Computed values

compound & space group & system & theory & volume [Å³/atom] & lab value \\
\hline
MnCo3Al2Ga2 & P4/mmm & P4/mmm order with 8% unlike pairs & MACE-MPA-0 (machine-learned potential) & 12.2 & - \\
VNi2Si & P21/m & - & r²SCAN & 11.4 & - \\
D022 NbPd3 & I4/mmm & +1.5% biaxial strain parallel to (110) & PBEsol & 15.2 & unstrained NbPd3 (I4/mmm): volume 15.01 Å³/atom (diffraction) \\
CH3Cl & Cmc21 & at a pressure of 6 GPa & optB88-vdW & 8.9 & - \\
TaSn3Se8 & P3m1 & - & r²SCAN+rVV10 & 25.5 & - \\
stannite Cu2HgSiTe4 & I-42m & - & r²SCAN & 28.0 & - \\
Co2Pd2Pt & I4mm & - & PBEsol & 13.1 & - \\
Be8CoIrAl2 & P-4m2 & +1% uniaxial strain along [100] & r²SCAN & 9.2 & - \\